Computed values

We ran PBE0 on Sr2CaWO6 (space group P21/c) and found that its theoretical least direct gap is 5.52 eV. Experimentally, Sr2CaWO6 (P21/c) has a band gap of 3.6 eV (powder, diffuse reflectance).

When Ce15B8N25 (space group R-3c) is calculated with r²SCAN+D3, the magnetic moment is 0.2 μB/atom.